| compound | space group | system | functional | remark | result | measured |
|---|---|---|---|---|---|---|
| Eu2Nd3Ge3C | P63/mcm | - | PBE+U | - | energy of formation -0.48 eV/atom | - |
| CaNdZnTaO6 | #216 | - | GGA-PBE | - | net moment 0.30 μB/atom | - |
| InGaPSb | #25 | - | GGA-PBEsol | - | lowest optical phonon at the zone centre (negative if imaginary) 50.53 cm⁻¹ | - |
| CsInSeTe | #25 | with the lattice vectors of CsBiSeTe | PBE0 | - | calculated smallest direct gap 1.582 eV | - |
| WTiSe3Te | - | sheet, +0.75% biaxial strain in its plane | GGA-PBEsol | - | density of states within about 0.2 eV of the Fermi level 0.572 states/eV per atom | - |
| BiSbSe2Te | R3m | -2% uniaxial strain along [1-100] | PBE+D3(BJ) | - | lattice constant c 29.04 Å; density 7.155 g/cm³; mean distance to the nearest neighbour 2.925 Å; shortest distance from Sb to its first shell of neighbours 2.810 Å; longest distance from Sb to its first shell of neighbours 2.975 Å; mean transverse strain 0.665 % | unstrained BiSbSe2Te (R3m): a = 4.16, c = 29.41 Å (powder XRD of crushed crystals) |
| YLuSi2O7 | #5 | - | r²SCAN | - | hole mass (harmonic mean over directions) 2.555 m_e | - |
| Nb2VN3 (niobium vanadium nitride) | #187 | - | r²SCAN | - | calculated band gap 0.00 eV | - |
| BaSrRu2O6 | Amm2 | -2.4% biaxial strain in the (001) plane | GGA-PBE | - | density of states within about 0.2 eV of the Fermi level 0.659 states/eV per atom | - |
| B4N3P | #215 | - | optB88-vdW | - | shear modulus (Hill average) 261.8 GPa; Young's modulus (Hill average) 597.6 GPa; elastic constant C11 569.3 GPa; elastic constant C12 131.8 GPa; elastic constant C44 295.2 GPa | - |
| Co-Au-Sn compound CoAuSn8 | #21 | - | WC | doubtful: it includes the strain energy of another functional's geometry | energy of formation -0.12 eV/atom | - |
| ZrSn4S8Se2 | #156 | under biaxial strain of +1% in the (0001) plane | r2SCAN+rVV10 | - | calculated smallest direct gap 1.391 eV | - |
| La2YLuO6 (lanthanum yttrium lutetium oxide) | #6 | under biaxial strain of -0.8% in the (100) plane | GGA-PBE | - | mean electron mass 1.45 m_e | - |
| WMoO6 (tungsten molybdenum oxide) | #103 | under biaxial strain of -2.25% in the (001) plane | GGA-PBEsol | doubtful | hole mass (harmonic mean over directions) 1.101 m_e | - |
| In2GaAl3P6 (indium gallium aluminum phosphide) | #115 | under biaxial strain of -1% in the (110) plane | GGA-PBEsol | - | strain normal to the (110) plane 1.028 % | - |
| Li-Co-Cu-In compound Li4CoCuIn2 | #160 | under biaxial strain of +0.75% in the (11-20) plane | GGA-PBEsol | - | strain normal to the (11-20) plane -0.459 % | - |